DFT results

- cubic CoO (Fm$\bar{3}$m, #225): revTPSS volume per atom 9.4 Å³/atom; vs lab value: volume 9.71 Å³/atom (diffraction)
- rock-salt EuTe (Fm-3m): r2SCANh length of lattice vector a 6.611 angstrom; vs lab value: a = 6.61 Å
- Ba2GdInSe5 (Cmc21), on the r2SCAN+rVV10 structure: B3LYP calculated band gap 2.32 eV; vs lab value: band gap 2.24 eV (diffuse reflectance)
- Bi2O2Se (I4/mmm): BLYP (remark: of the electrons alone, at long wavelengths) RI 3.56, linear birefringence 0.502
- skutterudite IrAs$_3$: BEEF-vdW bulk modulus 118 GPa; vs lab value: bulk modulus 150 GPa (skutterudite)
- rock-salt CdO: vdW-DF3-opt2 length of lattice vector a 4.717 angstrom; vs lab value: a = 4.69 Å
- monoclinic Li$_2$In$_2$SiS$_6$ (Cc, #9): PBE+D3 calculated band gap 2.11 eV; vs lab value: band gap 3.61 eV
- orpiment (As$_2$S$_3$): MACE-MPA-0 (a learned potential that was trained on PBE), at its own relaxed structure and not DFT's formation energy from the elements -0.13 eV atom⁻¹; vs lab value: formation enthalpy -91.61 kJ/mol (298 K, fluorine bomb calorimetry)
- cubic CdIn$_2$S$_4$ (Fd$\bar{3}$m, #227): PBE formation energy from the elements -0.61 eV atom⁻¹
- orthorhombic CsErZnSe$_3$ (Cmcm, #63): LAK length of lattice vector a 4.180 angstrom, lattice parameter b 16.116 angstrom, c-axis lattice parameter 11.000 angstrom; vs lab value: a = 4.117, b = 15.816, c = 10.857 Å (153 K, diffraction, on the paper's own axes)
- fergusonite SmNbO$_4$: PBE0 total (electronic + ionic) dielectric constant 20.3; vs lab value: static permittivity 18.8 (ceramic, microwave frequency (GHz))
- SrB4O7 (Pmn21): LAK formation energy from the elements -2.76 eV atom⁻¹; vs lab value: formation enthalpy -3332.6 kJ/mol (orthorhombic, 298 K)